As measured, unstrained GaN (P63mc) has a volume of 11.52 Å³/atom (diffraction). We ran GFN1-xTB (tight binding) on rock-salt GaN in Fm-3m (+1.5% biaxial strain in the (110) plane) and found that its atomic volume is 11.3 Å3/atom. When WFeNi6 in No. 123 (external pressure of 10 GPa) is calculated with GGA-PBEsol, the atomic volume is 10.7 Å3/atom. We ran PBEsol+DMFT on Gd2NiZn3 in No. 25 (-0.75% uniaxial deformation along [010]) and found that its long-time d-shell moment in the paramagnet (maximum over sites) is 0.046 μ_B, its largest unscreened (instantaneous) d-shell local moment is 0.990 μ_B and its quasiparticle mass enhancement 1/Z is 1.048. When Ga3AlPSb3 in R3m (+1% biaxial strain in the (0001) plane) is calculated with HSE, the N(E) within ~0.2 eV of EF is 0.021 states/eV per atom. When CoAgCu2 in No. 25 is calculated with HSE, the computed band gap is 0.00 eV. When Fe4CoPdAu2 in I4/mmm is calculated with PET-OMat-S (machine-learned potential), the GH is 52.19 GPa, the aggregate Young's modulus Y (VRH) is 139.3 GPa, the elastic stiffness constant C11 is 178.0 GPa, the elastic stiffness constant C12 is 119.9 GPa, the elastic stiffness constant C13 is 118.1 GPa and the elastic stiffness constant C33 is 194.0 GPa. Experiment gives ZrCo2 (Fd-3m) a bulk modulus of 153 GPa. When C15 ZrCo2 in Fd-3m is calculated with GGA-PBEsol, the K0 is 207 GPa. We ran r²SCAN on ScCu2TaO6 in R3 (remark: doubtful; without LO-TO splitting) and found that its highest Γ-point phonon frequency is 763 cm⁻¹.